Calculated properties

With r2SCAN+rVV10, we obtain for monoclinic VCrNiO₅ (C2/c, monoclinic) (remark: the magnetic order is undecided) a magnetization M of 0.00 μB per atom.
With r2SCAN+U, we obtain for triclinic VNa₂IO₇ (P-1, triclinic) a modulus of rigidity (G) of 19 GPa and an elastic modulus of 50 GPa.
Calculations on NiYbSb half-Heusler with r2SCAN meta-GGA yield a formation energy from the elements of -0.77 eV atom⁻¹.
With HSE06 hybrid DFT, we obtain for rhombohedral lithium hexafluoroarsenate (LiAsF₆) (R-3, rhombohedral) a mean atomic volume of 12.6 Å³/atom.
Calculations on orthorhombic Cu₂OF₂ (Fddd, orthorhombic) with constrained RPA (on PBEsol's bands without spin) yield an on-site Coulomb repulsion U in the frontier d bands from constrained RPA of 3.3 eV, a U/W (cRPA, frontier d bands) of 2.16 and an energy needed to transfer an electron from one ion to another, normalized by its orbitals' broadening from hopping of 2.46.
With r2SCAN meta-GGA, we obtain for Tm2PtGe6 (Amm2) a formation energy from the elements of -0.54 eV atom⁻¹.
With GGA-PBE, we obtain for CaSiB2O6 (C2/c) a mean atomic volume of 8.4 Å³/atom.
With r2SCAN+U, we obtain for Mo2O3 (Pbcn) a mean atomic volume of 11.6 Å³/atom.
With r2SCAN+rVV10, we obtain for tetragonal strontium fluoroiodide (SrIF) (P4/nmm, tetragonal) a ρ of 4.90 g/cm3, an energy above the convex hull of competing phases of -61 meV atom⁻¹ and an energy of cohesion of 4.60 eV atom⁻¹.
In experiments on SrNb2O6 (P21/c), the band gap is 4.18 eV (powder, UV-vis diffuse reflectance absorption edge). With r2SCAN meta-GGA, we obtain for orthorhombic strontium metaniobate (SrNb₂O₆) (Pbcn, orthorhombic) a calculated bandgap of 4.26 eV.
Experiment gives Sc2(SeO3)3 (P63/m) a volume of 15.68 Å³/atom (diffraction). With r2SCAN+rVV10, we obtain for hexagonal scandium selenite (Sc₂(SeO₃)₃) (P6₃/m, hexagonal) a mean atomic volume of 15.2 Å³/atom.
Calculations on triclinic MgO₄H₂ (P-1, triclinic) with r2SCAN meta-GGA yield a magnetization M of 0.00 μB per atom.
With HSEsol, we obtain for monoclinic MgCs₂Br₄ (P2₁/m, monoclinic) a calculated bandgap of 5.16 eV.
In experiments on Ba2NH (R-3m), the volume is 23.97 Å³/atom (293 K, diffraction). Calculations on rhombohedral barium nitride hydride (Ba₂NH) (R-3m, rhombohedral) with r2SCAN meta-GGA yield a mean atomic volume of 24.0 Å³/atom.
Calculations on tetragonal lutetium oxyselenide (Lu₂O₂Se) (I4/mmm, tetragonal) with r2SCAN meta-GGA yield a mean atomic volume of 16.6 Å³/atom.
With r2SCAN meta-GGA, we obtain for rhombohedral UCa₇P₂ (R-3m, rhombohedral) a maximum local magnetic moment of 2.13 μB, a net magnetization of 0.00 T, a modulus of the electron spin polarization P(EF) of 0.0 % and a min(E_non-FM) − EFM of -53 meV per magnetic atom.
With r2SCAN+rVV10, we obtain for hexagonal Zr₂InScS₆ (P6₃/mcm, hexagonal) a formation energy from the elements of -1.66 eV atom⁻¹.
With GGA-PBE, we obtain for trigonal Ac₂O₂Se (P-3m1, trigonal) a ρ of 8.06 g/cm3, an energy above the convex hull of competing phases of -107 meV atom⁻¹ and an energy of cohesion of 6.28 eV atom⁻¹.
Calculations on Pb3WO6 (R3) with r2SCAN+rVV10 yield a calculated minimum direct energy gap of 2.51 eV.
Calculations on monoclinic OsPr₂LiO₆ (P2₁/c, monoclinic) with r2SCAN meta-GGA yield a bulk modulus of 116 GPa.
Calculations on tetragonal Mg₂K₂RbF₇ (I4/mmm, tetragonal) with HSE06 hybrid DFT yield a calculated minimum direct energy gap of 9.14 eV.
With r2SCAN meta-GGA, we obtain for orthorhombic MnNiS₂ (Pmc2₁, orthorhombic) a magnetization M of 0.75 μB per atom.
With r2SCAN+U, we obtain for tetragonal FeMgO₂ (I4₁/a, tetragonal) a maximum local magnetic moment of 3.46 μB, a net magnetization of 1.19 T and a min(E_non-FM) − EFM of 3 meV per magnetic atom.
Calculations on cubic InAuTh (F-43m, cubic) with the learned potential PET-MAD, at its own relaxed structure and not DFT's yield a V0 (MLIP-relaxed structure) of 27.11 Å³/atom, a MLIP formation energy (MLIP-relaxed structures) of -0.739 eV atom⁻¹ and a ΔE_MLIP vs. competing phases (all phases MLIP-relaxed) of -43 meV atom⁻¹.